Simulation summary

With EAM (force field), we obtain for TaMoCo₆ (space group P6̄m2, No. 187) a volume of 12.1 Å³ per atom. Calculations on Sb₂S₂Te (space group I4/mmm, No. 139) (external pressure of 2 GPa) with PBEsol yield a volume of 23.8 Å³ per atom. Calculations on AgLaO₂ (space group R3̄m, No. 166) with PET-OMat-S (machine-learned potential) yield a volume of 16.2 Å³ per atom. Calculations on InVCGe (space group R3m, No. 160) with PET-OMat-S (machine-learned potential) yield a volume of 19.5 Å³ per atom. Calculations on ScAlN₂ (space group P3m1, No. 156) (under biaxial strain of -1.5% in the (0001) plane) with PET-OMAD-S (machine-learned potential) yield a volume of 12.1 Å³ per atom. Calculations on Ga₂SeS (space group P6̄m2, No. 187) with PET-OMAD-S+D3(BJ) (machine-learned potential) yield a volume of 21.6 Å³ per atom. With rev-vdW-DF2, we obtain for W2TiMoSe8 (space group Pmm2) (at 1 GPa) a volume of 20.8 Å³ per atom. With r2SCAN, we obtain for Be (space group P63/mmc) a volume of 7.9 Å³ per atom. As measured, it has a volume of 8.11 Å³/atom (diffraction).